Relaxed structures from a DFT study of 3C-SiC (F-43m) with Be on 6.25% of the Si sites (3.0×10²¹ cm⁻³); periodic array of neutral dopants, at the undoped r2SCAN lattice

They can include metastable forms, forms that only their symmetry keeps from distorting, and reference structures, such as a clean host or a free molecule. Many lattices were held, and may come from another functional.

A doped cell (BeSi15C16, net moment 0.9 μB), relaxed in r2SCAN on the undoped crystal's lattice:
{"group": "R3m", "cell": {"a": 12.323, "c": 7.546}, "sites": [["Be", "3a", 0, 0, 0.0277], ["C", "3a", 0, 0, 0.7303], ["C", "9b", 0.0002, 0.5001, 0.7504], ["C", "9b", 0.0835, 0.1669, 0.4159], ["C", "9b", 0.1675, 0.0837, 0.0832], ["C", "18c", 0.0831, 0.4163, 0.417], ["Si", "9b", 0.0845, 0.169, 0.6679], ["Si", "9b", 0.1662, 0.0831, 0.3308], ["Si", "9b", 0.167, 0.3339, 0.3331], ["Si", "18c", 0.0852, 0.4185, 0.6672]]}

A doped cell (BeSi15C16), relaxed in r2SCAN on the undoped crystal's lattice:
{"group": "I-43m", "cell": {"a": 8.713}, "sites": [["Be", "2a", 0, 0, 0], ["C", "8c", 0.1263, 0.1263, 0.1263], ["C", "24g", 0.1248, 0.1248, 0.625], ["Si", "6b", 0, 0, 0.5], ["Si", "24g", 0.0001, 0.2483, 0.7517]]}
